At the PBEsol level, ScGaTe2H2 (Pmm2) shows a density of 5.856 g/cm³, a mean distance to the nearest neighbour of 2.216 Å, a lattice constant a of 3.352 Å, a lattice constant b of 4.017 Å, a lattice constant c of 7.833 Å and a mean distance from the Sc site to its 2 nearest neighbours of 1.890 Å.
According to PBE+D4, Ga2SeS (P-6m2) (P-6m2 order with 0% unlike pairs) (remark: doubtful: it includes the strain energy of another functional's geometry) has an energy of formation of -0.6 eV/atom.
At the rVV10 level, Ba3SnTi2O9 (Cmm2) shows an energy of formation of -3.0 eV/atom.
According to LAK, Ge7Se6Te (C2/m) (at 1.5 GPa) has a volume of 25 Å³/atom.
According to SevenNet-l3i5+D3(BJ) (machine-learned potential), Cs3BrI2 (C2/m) ((010)-plane biaxial strain: +3%) has a volume of 47 Å³/atom.
According to r²SCAN, Cs3Mn2F9 (P6_3/mmc) has a net moment of 0.6 μB/atom.
At the HSE06 level, Na3BiSe3 (P2_13) (under 1 GPa) shows a calculated band gap of 2.5 eV.
Experiment gives NiAl (Pm-3m) a volume of 11.96 Å³/atom (diffraction). According to r²SCAN, beta-nickel monoaluminide has a volume of 12 Å³/atom.
At the PBEsol level, ordered Sn0.75Si0.25O2 (P2) (+2% [100] uniaxial strain) shows a longest distance from O to its first shell of neighbours of 2.093 Å and a mean transverse strain of -0.679 %.
According to r2SCAN+rVV10, LaAg (Pm-3m) has a density of states within about 0.2 eV of the Fermi level of 0.843 states/eV per atom and a mean Fermi velocity of 5.368 10⁵ m/s.
At the r²SCAN level, AgMg2GaSe4 (Pmn21) shows a longest distance from Mg to its first shell of neighbours of 2.578 Å.
According to PBE, LaNi4Sn2 (I4/mcm) has a lattice constant a of 7.743 Å and a lattice constant c of 7.960 Å.
Experiment gives Pd (Fm-3m) a shear modulus of 43 GPa (polycrystal), a Young's modulus of 112 GPa (in tension), a C11 of 227.1 GPa (cubic, single crystal) and a C12 of 176.1 GPa (fcc, 0 K). At the r2SCAN+rVV10 level, Pd (Fm-3m) shows a density of states within about 0.2 eV of the Fermi level of 2.032 states/eV per atom, a mean Fermi velocity of 2.940 10⁵ m/s, a shear modulus (Hill average) of 45.67 GPa, a Young's modulus (Hill average) of 127.1 GPa, an elastic constant C11 of 229.4 GPa and an elastic constant C12 of 179.6 GPa.
According to PBE, Cs2Sn2Br3I3 (Pmmm) has an energy of formation of -1.2 eV/atom.
According to PBE, Sc2InGaN4 (P3m1) (P3m1 order with 40% unlike pairs) has a lattice constant a of 3.486 Å, a lattice constant c of 10.84 Å, a density of 4.808 g/cm³ and a mean distance to the nearest neighbour of 2.067 Å.
According to PBEsol, ordered Ba0.5Ca0.5Sb2O6 (P-31m) ((0001)-plane biaxial strain: +0.8%) has a lattice constant a of 5.347 Å, a lattice constant c of 10.72 Å, a density of 5.356 g/cm³, a mean distance to the nearest neighbour of 2.072 Å, a shortest distance from Sb to its first shell of neighbours of 2.006 Å and a longest distance from Sb to its first shell of neighbours of 2.021 Å.